Computed values

HgZn2CdTe4 (Pm) | PET-OMAD-S (machine-learned potential) | volume 31.0 Å³/atom
PbCdSTe (Cm) | r2SCAN meta-GGA | formation energy -0.54 eV/atom
HfZrRh2As2 (P-4m2) | BEEF-vdW | bulk modulus 144 GPa
Sr2PdAlGa2 (P-6m2) | r2SCAN meta-GGA | formation energy -0.57 eV/atom
GaAlSe2 (P-6m2) | DFT-LDA (remark: doubtful) | mean electronic relative permittivity 7.583 | long-wavelength refractive index (mean over directions) 2.754
stannite Cu2ZnGeS4 (I-42m) | HSE06 hybrid DFT | lattice constant a 5.307 Å | lattice constant c 10.73 Å | density 4.322 g/cm³ | mean distance to the nearest neighbour 2.275 Å | shortest distance from S to its first shell of neighbours 2.243 Å | longest distance from S to its first shell of neighbours 2.367 Å; vs observed: a = 5.342, c = 10.513 Å (stannite, 300 K), density = 4.354 g/cm³ (stannite, 300 K, X-ray)
NbNi5 (P-62m) | HSE06 hybrid DFT | formation energy -0.04 eV/atom
ScInSnAl (Pmmm) | r2SCAN meta-GGA | volume 21.3 Å³/atom
Na2SeO4 (I-42m), using the Na2TeO4 cell parameters | DFT (PBEsol) | calculated band gap 3.71 eV
beta-cristobalite-type GeO2 (I-42d), +2.4% strain along [001], no Poisson relaxation | HSE06+BSE | binding energy of the lowest direct exciton 1.180 eV | energy of the lowest bright exciton 4.739 eV | refractive index at 589 nm with excitons 1.691; vs observed: unstrained GeO2 (quartz, P3121): refractive index = 1.735
W2Ru3Ag3 (Amm2) | r2SCAN+SOC | volume 15.4 Å³/atom
Zr2TiPt3GeSi2 (Imm2), +0.75% shear strain between [010] and [001] | WC | calculated band gap 1.15 eV
SnCd3SeTe3 (R3m) | PET-OMAD-S (machine-learned potential) | elastic constant C44 28.13 GPa | Poisson's ratio (Hill average) 0.314 | longitudinal speed of sound in a polycrystal 3.408 km/s | transverse speed of sound in a polycrystal 1.773 km/s | elastic Debye temperature 197.9 K
IrAg7 (Fm-3m), biaxially strained by +3% in the (001) plane | BEEF-vdW | lowest optical phonon at the zone centre (negative if imaginary) 53.20 cm⁻¹
MgCd3S2Se2 (R3m), at 3 GPa | r2SCAN meta-GGA | lowest optical phonon at the zone centre (negative if imaginary) 24.19 cm⁻¹ | mean electronic relative permittivity 5.430 | long-wavelength refractive index (mean over directions) 2.330
Sr2GaNbO6 (I4/m) | HSE06 hybrid DFT | calculated band gap 5.05 eV; vs observed: band gap = 3.8 eV (powder, diffuse reflectance)
Ir2Rh2Cu (Cm) | HSE06 hybrid DFT | density of states within about 0.4 eV of the Fermi level 0.722 states/eV per atom | shear modulus (Hill average) 156.1 GPa | Young's modulus (Hill average) 398.4 GPa | highest zone-centre vibration of the computed cell 230.9 cm⁻¹ | Poisson's ratio (Hill average) 0.276 | longitudinal speed of sound in a polycrystal 5.577 km/s
Mn2Ge (P63/mmc), strained +3% in shear between [0001] and [11-20] | MACE-MPA-0 (machine-learned potential) | energy relative to the unstrained cell 1.373 meV/atom | shear stress 1.123 GPa
YFe2GeSi (I4mm) | r2SCAN meta-GGA (remark: doubtful: it relaxed to a cell whose proportions differ from the given one's by over 8%) | lowest optical phonon at the zone centre (negative if imaginary) 129.9 cm⁻¹
In3GaSe3S (R3m), +4.5% shear strain between [1-100] and [0001] | HSE06+D3(BJ) (remark: without LO-TO splitting) | highest zone-center phonon frequency 288 cm-1
NaLuTe2 (P-3m1) | DFT (PBEsol) | elastic Debye temperature 191.0 K
WVS2Se2 (P-6m2) | DFT-LDA | net magnetic moment 0.00 μB/atom
Ba2CdIn2O6 (C2/m) | r2SCAN meta-GGA | formation energy -1.83 eV/atom
Cu3Au-type Pt3In | AM05 | density of states within about 0.2 eV of the Fermi level 0.741 states/eV per atom | mean Fermi velocity 3.995 10⁵ m/s
Cl (Cmce), at 8 gigapascals | HSE06+D3 | volume 20.2 Å³/atom; vs observed: Cl (Cmce) at ambient pressure: volume = 29.12 Å³/atom (160 K, diffraction)
Ru2Ni (C2/c) | PET-OMat-S (machine-learned potential) | shear modulus (Hill average) 115.3 GPa | Young's modulus (Hill average) 301.4 GPa | Poisson's ratio (Hill average) 0.307 | longitudinal speed of sound in a polycrystal 6.062 km/s | transverse speed of sound in a polycrystal 3.200 km/s | elastic Debye temperature 455.1 K
Pb2AlTaO6 (Fm-3m) | HLE17 | hole mass (harmonic mean over directions) 0.560 m_e
CsKSb2SSe3 (P1) | DFT-LDA | elastic Debye temperature 128.7 K
Ga3AsSb2 (P3m1), at 8 gigapascals | DFT-LDA | density of states within about 0.2 eV of the Fermi level 0.023 states/eV per atom
Bi3SbS4O4 (Amm2) | HSE06 hybrid DFT | volume 18.4 Å³/atom
SrZrO3 (R-3c) | WC | formation energy -3.48 eV/atom; vs observed: SrZrO3 (Pnma): formation enthalpy = -1767.3 kJ/mol (298 K)
ZrTaAlC (P-6m2) | r2SCAN meta-GGA | phonon-limited resistivity at 300 K 39.5 μΩ cm